Computed values

Calculations on the (1 1 0) surface of Mn4RuAl5 [Pmmm] with r²SCAN yield a work function φ of 4.68 eV.
With r²SCAN, we obtain for YAuO3 [Pbcm] an average volume per atom of 13.4 Å³/atom.
With r²SCAN, we obtain for ScTi2N3 [C2/m] a calculated electronic band gap of 0.00 eV.
Calculations on Sn2Se3 [Pnma] with r²SCAN's bands fitted to HSE06's (with spin-orbit coupling) yield a band gap used in the calculation (HSE06 with spin-orbit coupling) of 0.46 eV.
Calculations on LaCrSe3 [Pnma] with r²SCAN with the gap of HSE06, with independent particles yield an extinction coefficient k of the film at 365 nm of 1.43 and a 365 nm refractive index (RI) of the film of 3.27.
With r²SCAN, we obtain for MnCN2 [R-3m] a shear modulus G of 32 GPa and a Young's modulus of elasticity of 88 GPa.
Calculations on Mg2CdZn2S5 [Imm2] with r²SCAN+rVV10 yield a mean refractive index change per unit pressure of 0.87 10⁻³ per GPa, a stress-optical constant C_max of 18.34 per TPa, a max. AOFM for longitudinal acoustic waves of 1.09 10⁻¹⁵ s³/kg and a maximum Brillouin figure of merit n⁷p²/(ρv) of 53.0 10⁻⁹ m² s/kg.
With r²SCAN, we obtain for Ti4BeN2 [Cmcm] a calculated density of 4.68 g/cm³, an energy above the convex hull of competing phases of -6 meV per atom, a cohesive energy of 5.87 eV per atom and a DOS at EF of 0.37 per eV per atom.
Calculations on MgPd2Si [Cmcm] with r²SCAN+rVV10 yield a formation enthalpy of -0.68 eV per atom.
Calculations on the (2 0 -1) surface of Ti4ON [P2/m] with r²SCAN yield a work function φ of 3.85 eV.
Calculations on the (1 0 0) surface of Ca2FeIrO6 double perovskite with r²SCAN yield a surface energy γ of 1.40 J m⁻².
Calculations on Cu2ZnGeSe2S2 [C2] with phonons at Γ and the response to a field (r²SCAN) yield a zero-frequency dielectric constant ε(0) given to AMSET of 12.1 and an effective polar phonon energy of 31 meV.
With r²SCAN+rVV10, we obtain for the (1 1 0) surface of Na7Cd5 [C2/m] (remark: perhaps lowered by a distortion) a surface energy γ of 0.43 J m⁻².
Calculations on Ti3P-type Ta3Si with r²SCAN, for the best-conducting or the mean polarisation (remark: above a zero of ε1 at 0.63 eV that is too damped to count) yield a lowest plasmon excitation energy (polarization-averaged or polarized along the best-conducting direction) of 21.41 eV.
Calculations on PtS [R-3m] (spin-orbit: if heavy) with the bands' velocities (r²SCAN, with PBEsol's spin-orbit correction) yield a plasma frequency (r2SCAN, with any SOC correction) of 4.79 eV.
With linear response in r²SCAN, we obtain for Sc4TiN5 [I4/mmm] a λe-ph of 0.40.
With AMSET without the carriers' screening of phonons (r²SCAN's bands fitted to HSE06's, with spin-orbit coupling), we obtain for Cs2AgBiCl6 double perovskite an electron mobility at 600 K (AMSET) of 2 cm² V⁻¹ s⁻¹, an AMSET-calculated power factor (PF) at 600 K, maximised over electron concentration of 2.1 μW/(cm K²), a S (AMSET, ne = 10¹⁹ cm⁻³, T = 600 K) of -440 μV K⁻¹, a maximum n-type thermoelectric figure of merit at 600 K for an assumed κL of 0.12, an electron drift mobility along the second-best axis at T = 600 K from AMSET of 2 cm² V⁻¹ s⁻¹ and a polar optical phonon scattering rate of electrons in the pure crystal at 600 K of 816.0 per ps.
With HSE06, we obtain for Sr2Cu2ZnO2S2 [I4/mmm] a calculated electronic band gap of 2.33 eV. Experiment gives it a band gap of 2.7 eV.
With r²SCAN+rVV10, we obtain for Sr2GaGeN [P21/m] a magnetization M of 0.00 μB per atom.
With HSE06, we obtain for ScAlCO [R-3m] a calculated electronic band gap of 1.19 eV.
With r²SCAN, we obtain for cubic spinel Zn2GeO4 [Fd-3m] a shear modulus G of 75 GPa and a Young's modulus of elasticity of 199 GPa.
With r²SCAN, we obtain for V12Ge3Sb [Pmmm] (remark: the magnetic order is undecided) a maximum local magnetic moment of 0.17 μB, a magnetization of 0.05 T, an abs(P(EF)) of 13 % and an energy gain of the FM state over the most stable alternative spin configuration of 1 meV per magnetic atom.
Calculations on Ti2AlC MAX phase [P63/mmc] with PBEsol yield a resistivity of a square wire of width 8 nm at room temperature of 16.8 uOhm cm.
Calculations on ZnTiNb2O8 [C2/c] with r²SCAN+rVV10 yield a bulk modulus K of 185 GPa.